Computed values

Q: What does r²SCAN+U give for orthorhombic Nb₂Ni₄O₉ (space group Pbcn, #60)?
A: The average volume per atom is 10.6 Å3/atom.
In experiments on it, the volume is 10.57 Å³/atom (diffraction).

Q: What does r²SCAN give for zinc-blende MgO?
A: The average volume per atom is 11.9 Å3/atom.
Experiment gives MgO (Fm-3m) a volume of 9.31 Å³/atom (296 K, diffraction).

Task: estimate the r²SCAN result for tetragonal SnTiO₃.
Answer: average volume per atom 13.3 Å3/atom

Task: estimate the r²SCAN result for Pt₅Sc₆Ge (space group P2/m, #10).
Answer: average volume per atom 17.9 Å3/atom

Q: What does HSE06+D3 give for Bi₃SbTe₆ (space group R3m, #160)?
A: The average volume per atom is 31.9 Å3/atom.

Task: estimate the DFT-LDA result for Nb₃Te₂ (space group I4/mmm, #139).
Answer: average volume per atom 21.4 Å3/atom

Q: What does r²SCAN+U give for VAlO₃ (space group R-3, #148)?
A: The average volume per atom is 9.3 Å3/atom.

Q: What does r²SCAN give for InAgCuTm (space group F-43m, #216)?
A: The average volume per atom is 18.9 Å3/atom.

Task: estimate the r²SCAN+rVV10 result for SbN (space group P213).
Answer: average volume per atom 17.4 Å3/atom

Task: estimate the r²SCAN+rVV10 result for N2O4 (space group P21/c).
Answer: average volume per atom 12.2 Å3/atom
Experimentally, N2O4 (P21/c) has a volume of 13.54 Å³/atom (228 K, diffraction).

Task: estimate the r²SCAN result for SnLaSbO₆ (space group P312, #149).
Answer: average volume per atom 14.3 Å3/atom

Q: What does r²SCAN+rVV10 give for BiAuK₂ (space group Cmcm, #63)?
A: The average volume per atom is 34.2 Å3/atom.